First-principles data

PbGeO$_{3}$ in Pm$\bar{3}$m, uniaxially strained by +1% along [001] by DFT-PBEsol => V/N 11.4 Å³/atom [experiment: unstrained PbGeO3 (R-3): volume 17.08 Å³/atom (293 K, diffraction)]
SnSe in Cmcm, uniaxially strained by -1.5% along [100] by vdW-DF-C09 => calculated E$_{g}$ 0.24 eV [experiment: unstrained SnSe (orthorhombic distorted rocksalt): band gap 0.9 eV]
TiSn$_{3}$Te$_{8}$ in R$\bar{3}$m by SevenNet-0 (machine-learned potential) => V/N 33.6 Å³/atom
Janus SnSSe, P3m1-type order, 50% pairs of dissimilar atoms by PBE+D3(BJ) => a 3.749 Å, cell length c 29.48 Å, ρ 5.315 g/cm3, mean nearest-neighbour distance 2.640 Å
In3Sb in Pmm2 by DFT-PBE => ρ 6.997 g/cm3, mean nearest-neighbour distance 3.255 Å, a 3.256 Å, b-axis lattice constant 5.560 Å, average of the 12 shortest interatomic distances from the In site 3.405 Å
NiWO$_{4}$ in P2/c by SevenNet-l3i5 (machine-learned potential) (remark: not the ground state) => lowest optical phonon frequency at Γ (imaginary shown as negative) 94.17 cm^-1
cubic V$_{3}$Si, (001)-plane biaxial strain: +1% by DFT-PBEsol => V/N 12.7 Å³/atom [experiment: unstrained V3Si (Pm-3n): volume 13.30 Å³/atom (diffraction)]
InGaO$_{3}$ II, uniaxially strained by -1.5% along [0001] by DFT-PBEsol => lowest optical phonon frequency at Γ (imaginary shown as negative) 83.38 cm^-1, relative permittivity ε$_{r}$ (electronic contribution, averaged over directions) 4.523, mean long-wavelength refractive index 2.127
GdFeO3-type BiNiO$_{3}$, (001)-plane biaxial strain: +2% by DFT-PBE => DOS within ~0.4 eV of E$_{F}$ 0.474 states/eV per atom
luzonite Ga$_{0.75}$Al$_{0.25}$As in P$\bar{4}$3m, at 2 GPa by DFT-HSE06 => calculated E$_{g}$ 1.89 eV [experiment: Ga0.75Al0.25As (alloy, F-43m): band gap 1.81 eV (film, 300 K, direct, reflectivity)]
SnWO$_{5}$ in C2 by mBJ => calculated lowest direct band-gap energy E$_{dir}$ 3.477 eV
InGaSSe in R3m, +3% uniaxial strain along [11-20] by PBE+D3(BJ) => electron effective mass 0.11 m_0